| formula | symmetry | theory | result | experimental value |
|---|---|---|---|---|
| Sr3VHO4 | Pmmm, no. 47 | r²SCAN | density ρ 5.00 g/cm³; energy above the convex hull of competing phases 6 meV atom⁻¹; cohesion energy 5.24 eV/atom | - |
| BeHPO4·5H2O | P1 | r²SCAN+rVV10 | total magnetic moment per atom 0.00 μB/atom | - |
| PbGeTe3 | P21/c | r²SCAN+rVV10 | total magnetic moment per atom 0.00 μB/atom | - |
| Co9Ni7H4 | P-3m1, no. 164 | r²SCAN | mean atomic volume 8.9 Å³ per atom | - |
| LiCdSb | F-43m | HSE | calculated band gap 0.69 eV | - |
| Mn4Al5Cr3O16 | P2, no. 3 | r²SCAN+U | ΔHf -2.77 eV/atom | - |
| beta-NaFeO2-type MgSiN2 | - | HSE | calculated direct gap Eg^dir 6.00 eV; density ρ 3.16 g/cm³; energy above the convex hull of competing phases -215 meV atom⁻¹ | density = 3140 kg/m³ (ceramic, 300 K); MgSiN2 (Pna21): smallest direct gap = 6.35 eV (film, optical transmittance) |
| GaAlN2 | R-3m, no. 166 | r²SCAN | ΔHf -0.79 eV/atom | - |